Simulation summary

Calculations on the (110) surface of sulvanite-type Cu3TaS4 (space group P-43m) (ending in half a plane of Cu2S2 over CuTaS2, from the bulk band edges) with hybrid DFT (HSE06) yield an electron affinity (EA) of 2.57 eV.
With DFT (r2SCAN), we obtain for Na<sub>2</sub>CrO<sub>4</sub>·4H<sub>2</sub>O (001) (space group P2<sub>1</sub>/c, no. 14) (half a plane of Na termination above H, O, O, H, NaOH, O<sub>2</sub>H<sub>2</sub>, OH, H, H, 2 O, Cr, Cr, 2 O, H, H, OH, O<sub>2</sub>H<sub>2</sub>, NaOH, H, O, O, H, 2 Na and H, from the bulk band edges) an electron affinity (EA) of 3.06 eV.
With DFT (r2SCAN), we obtain for HfPdF<sub>6</sub> (100) (space group Fm-3m, no. 225) (F termination above PdHfF<sub>4</sub>, from the bulk band edges) an electron affinity (EA) of 5.86 eV.
With hybrid DFT (HSE06), we obtain for MoVAlO<sub>7</sub> (010) (space group Pnma, no. 62) (half a plane of O termination above half a plane of O, AlVMoO<sub>3</sub>, 2 O, 2 O and AlVMoO<sub>3</sub>, from the bulk band edges) an electron affinity (EA) of 5.78 eV.
Calculations on MgCu<sub>2</sub>SiS<sub>4</sub> (103) (space group I-42m, no. 121) (Cu termination above S, from the bulk band edges) with DFT (r2SCAN) yield an electron affinity (EA) of 3.18 eV.
Calculations on GeS (100) (space group P4/nmm, no. 129) (GeS termination above GeS, from the bulk band edges) with r²SCAN+rVV10 yield an electron affinity (EA) of 4.07 eV. In experiments on GeS (Pnma), the electron affinity is 4.11 eV (photoemission ionisation energy minus band gap).
Calculations on ilmenite TiNiO<sub>3</sub> (10-14) (space group R-3, no. 148) (O termination above 2 O, from the bulk band edges) with r²SCAN+U yield an electron affinity (EA) of 3.89 eV.
With DFT (r2SCAN), we obtain for Cs<sub>2</sub>Ca<sub>3</sub>S<sub>4</sub>O<sub>16</sub> (100) (space group P2<sub>1</sub>/c, no. 14) (O termination above SO<sub>2</sub>, from the bulk band edges) an electron affinity (EA) of 1.49 eV.
With hybrid DFT (HSE06), we obtain for C<sub>8</sub>H<sub>6</sub>Br<sub>2</sub>Cl<sub>2</sub>CuN<sub>4</sub> (100) (space group P2<sub>1</sub>/c, no. 14) (Br termination above Cl, from the bulk band edges) an electron affinity (EA) of 4.47 eV.
Calculations on the (10-11) surface of CaBi2O6 (space group P-31m) (ending in O over O and Bi, from the bulk band edges) with hybrid DFT (HSE06) yield an electron affinity (EA) of 5.95 eV.
Calculations on the (010) surface of RbSbBrF3 (space group P-1) (ending in F over Sb, from the bulk band edges) with hybrid DFT (HSE06) yield an electron affinity (EA) of 1.79 eV.
With hybrid DFT (HSE06), we obtain for the (001) surface of Mg2AuAlSe4 (space group I-42m) (ending in half a plane of Mg over 2 Se, from the bulk band edges) an electron affinity (EA) of 4.80 eV.